How well do first-principles methods describe C5H10Cl4N3O2P3 (P-1)?

### Volume
| source | value | notes |
|---|---|---|
| expt. | 13.27 Å³/atom | 120 K, diffraction |
| r2SCAN+rVV10 | 12.83 Å³/atom | calculated |